monoclinic nickel platinum oxide NiPtO3 (space group #14), (0 0 1) slab; the study of adsorption in HSE06+D4 (starting from r²SCAN's structures); adsorption energy of NH3 by HSE06+D4 -2.59 eV
monoclinic NaCsGeSi5As6 (space group #11); G0W0 with spin-orbit coupling; computed band gap 2.2 eV
orthorhombic TmLaP2S2 (space group #62); r²SCAN+rVV10; density 5.71 g/cm³; energy above competing phases 15 meV/atom
trigonal mercury hafnium sulfide HgHf2S4 (space group #164); r²SCAN; magnetic moment 0.0 μB/atom
monoclinic cesium lead selenide Cs2PbSe2 (space group #14), Vac_Se×, Se-rich; r²SCAN+rVV10; formation energy 2.1 eV
NaBaO(OH) (space group P21); r²SCAN+rVV10; magnetic moment 0.0 μB/atom
trigonal silver indium fluoride Ag3InF6 (space group #163); r²SCAN+rVV10; formation energy -1.8 eV/atom
Sc26Zn27 (space group Pm-3m), no spin; r²SCAN; formation energy -0.4 eV/atom
tetragonal intermetallic CaNi3Zn8 (space group #141); r²SCAN; magnetic moment 0.0 μB/atom
LiBC (space group P63/mmc), (0001) surface; r²SCAN+rVV10; work function 1.9 eV
InTa2WSe6 (space group P-6); r²SCAN+rVV10; volume 24 Å³/atom
trigonal Ca10AgO26P6 (space group #147); r²SCAN; bulk modulus 94 GPa
Zr3Ru2OsB3 (space group P2/m), (201) surface; r²SCAN; work function 4.2 eV
trigonal platinum hafnium nitride Pt2Hf7N6 (space group #164), (0001) slab; r²SCAN; adsorption energy of F by r2SCAN 0.23 eV
orthorhombic La2Ba2GeSe3 (space group #51); r²SCAN+rVV10; density 5.50 g/cm³; energy above competing phases 66 meV/atom; cohesive energy 5.11 eV/atom; states at Fermi level 0.10 per eV per atom
monoclinic hafnium tantalum carbide HfTa2C3 (space group #12); r²SCAN; formation energy -0.9 eV/atom
Bi2Cd3OF10 (space group C2); DD-r²SCANH with spin-orbit coupling; computed band gap 5.6 eV
triclinic La7BiNi8O32 (space group #1); r²SCAN+U; formation energy -1.8 eV/atom
rhombohedral Sc2Te2S (space group #166); HSE; computed band gap 0.6 eV
tetragonal lithium calcium zirconium fluoride Li2CaZrF8 (space group #82), ion: Mn2+; a hybrid's calculation of manganese's light (HSE06 ΔSCF on r²SCAN+U's structure, scaled to measurement); energy of Mn²⁺'s emission 2.54 eV
alpha-Mg2P2O7 (space group P21/c); DD-RSH-CAM; computed band gap 10.0 eV
rhombohedral lead magnesium oxide PbMgO3 (space group #148), (01-12) slab; r²SCAN; surface energy 1.2 J/m2
monoclinic Mo8In16O47Se (space group #6); r²SCANh; computed band gap 1.1 eV
trigonal Al13AsP10Se3 (space group #143), (41-50) slab; r²SCAN+rVV10 (remark: may be polar); surface energy 1.0 J/m2
monoclinic tin(IV) sulfate (space group #14); derived from a search for surface states (r²SCAN) (remark: may differ on a face or cut of like energy); share of the crystal's semilocal gap that the face keeps 39 %
triclinic Mo6AcLiSe6S2 (space group #1), Vac_Se×; r²SCAN+rVV10; change of the net moment by a vacancy 0.00 μB
monoclinic lead zirconium titanium oxide Pb2ZrTiO8 (space group #13); G0W0@r²SCAN; computed band gap by G0W0 3.24 eV
tetragonal cadmium gold oxide CdAu2O4 (space group #88); HSE; computed least direct gap 2.98 eV
Nb10ZnAl4 (space group P2/m); r²SCAN; formation energy -0.3 eV/atom
Sc7Ti22TaW3N33 (space group P1), neutral N vacancy; r²SCAN; change of the net moment by a vacancy 0.00 μB
orthorhombic intermetallic Mg2Zn (space group #72), (1 1 2) slab; r²SCAN; surface energy 0.9 J/m2
orthorhombic barium scandium antimonide Ba3ScSb3 (space group #64), H_i; r²SCAN+rVV10, against HSE06's band edges; defect's donor level, below the conduction-band bottom 0.81 eV; defect's acceptor level, above the valence-band top 0.53 eV; defect's deepest level, from the nearer band edge 0.53 eV; formation energy of interstitial H⁺ at the valence-band top 0.64 eV